Computed values

r²SCAN+rVV10 run on CaHAsO4·2H2O [Cc] finished: cell volume per atom = 9.7 Å^3/atom [lab value: volume 10.11 Å³/atom (diffraction)]
r2SCAN run on L12 Pt3Ge [Pm-3m] finished: formation enthalpy = -0.21 eV/atom
DD-r²SCANH with spin-orbit coupling run on LuSbO4 [P2/c] finished: calculated band-gap energy = 5.54 eV
r2SCAN run on Al2SiO5 [Imm2] finished: mass per unit volume = 2.35 g/cc [lab value: Al2SiO5 (andalusite, Pnnm): density 3.14 g/cm³ (293 K)]